Simulation summary

With PBE+U, we obtain for Al3 Co2 Fe1 O8 in R3̄m a net spin moment of 0.00 μ_B/atom.

With r2SCAN, we obtain for Al1 Mg2 Ni1 O5 in Ima2 a largest single-site spin moment (m_max) of 0.960 μB.

With HSE06@PBE, we obtain for Al1 B1 N2 in P3m1 a calculated Eg of 5.26 eV.

With EAM (force field), we obtain for Co3 Fe5 Ni2 in Cmmm a B0 of 141 GPa.

With PBEsol, we obtain for Bi1 Fe1 O6 Sc2 in Cm a minimum distance from Sc to its nearest neighbors of 1.946 Å and a longest Sc–neighbour distance in the first coordination sphere of 2.095 Å.

With HSE06+D3(BJ), we obtain for F2 Na4 Se2 Sr1 in P4/mmm a calculated smallest valence-to-conduction band gap at the same k-point of 2.442 eV.

With revPBE, we obtain for As2 Ba2 Mn3 O2 in I4̄m2 (uniaxial [110] strain of -2%) (remark: doubtful) a spin polarisation near the Fermi level of -52.30 %.

With PBE, we obtain for Fe4Co3Pt in Cmmm (-1% uniaxial strain along [010]) a longest Co–neighbour distance in the first coordination sphere of 2.494 Å and an avg. transverse strain εT of 0.457 %.

Calculations on Nb1 O5 Ta1 in Pmn2₁ ((001) plane strained biaxially by -1.5%) with PET-OMat-S (machine-learned potential) yield an energy relative to the unstrained structure of 5.065 meV per atom and an average in-plane stress (σxx + σyy)/2 (tensile > 0) of -3.894 GPa.

With SevenNet-0 (machine-learned potential), we obtain for Al2 Ir1 Pt1 in P4/mmm ((001) plane strained biaxially by +3%) a lowest ω_opt(Γ) (< 0 if imaginary) of -47.89 1/cm.

When MoSSe (P3m1) is measured, the optical gap is 1.68 eV (film, 1 layer, photoluminescence). Calculations on MoSSe in P-6m2 (P-6m2 order with 30% unlike pairs) with PBE+D3(BJ) yield a calculated Eg of 0.68 eV.

Calculations on α-BiBO ((100) plane strained biaxially by +2.25%) with PBEsol (remark: doubtful) yield a hole effective mass mh* harmonically averaged over directions of 1.596 m0.

Calculations on C1 Hf1 Si1 W1 in Pmmm with r2SCAN yield a formation energy per atom of 0.37 eV per atom.

Calculations on Co1 Ni2 Pd1 in Pmm2 ((010) plane strained biaxially by +1.2%) with PBEsol yield a net spin moment of 0.87 μ_B/atom.

With PBE+U, we obtain for F5 Ga1 Mn1 in Cmcm a cell volume per atom of 13.6 Å3/atom.

Calculations on Pt3Zn3SnSb in Pmm2 (-0.75% biaxial strain in the (100) plane) with PBE yield a calculated Eg of 0.00 eV.

Calculations on a sheet of Ca2FeO3Cl with PBEsol yield a work function of 4.78 eV.

In the lab, Ca (cubic, Fm-3m) at ambient pressure shows a = 5.576 Å. In the lab, Ca (α fcc, Fm-3m) at ambient pressure shows a density of 1550 kg/m³, or 1.55 g/cm³ (298 K). With PBE, we obtain for fcc calcium (under 2 GPa pressure) a unit-cell parameter a of 5.349 Å, a crystallographic density Dx of 1.739 g/cm3, an average distance from each atom to its closest neighbor of 3.783 Å, a minimum distance from Ca to its nearest neighbors of 3.783 Å, a longest Ca–neighbour distance in the first coordination sphere of 3.783 Å and a relative volume change of -9.236 %.

When unstrained LaOBiS2 (layered BiS2-type, P4/nmm) is measured, the band gap is 1.1 eV (ceramic, 300 K, ultraviolet photoemission). With PBE+rVV10L, we obtain for LaOBiS2 in P4/nmm (+0.75% uniaxial strain along [110]) a calculated smallest valence-to-conduction band gap at the same k-point of 0.881 eV.

Calculations on ordered In₀.₅Ga₀.₅Sb in P3m1 ((0001) plane strained biaxially by +2%) with PBEsol yield a cell volume per atom of 32.5 Å3/atom.

Calculations on Sn4S2TeSe in Pm with GW (G₀W₀@PBEsol) yield a calculated smallest valence-to-conduction band gap at the same k-point of 0.971 eV.

With PBEsol, we obtain for Br2 H1 K1 Mg1 in Pmmm a crystallographic density Dx of 3.270 g/cm3, an average distance from each atom to its closest neighbor of 2.526 Å, a unit-cell parameter a of 3.812 Å, a lattice constant b of 3.936 Å, a lattice parameter c of 7.588 Å and an average K-site bond length (8 nearest neighbors) of 3.321 Å.

With LDA, we obtain for Nb1 S4 W1 in P6̄m2 an electronic DOS in a window of about ±0.2 eV centered on the Fermi energy of 0.431 states/eV per atom.

Calculations on zirconium dioxide (ZrO₂) in P4₂/nmc (uniaxial ε_[110] = +3%, ε⊥ = 0) with GLLB-SC (remark: doubtful) yield a hole effective mass mh* harmonically averaged over directions of 1.831 m0.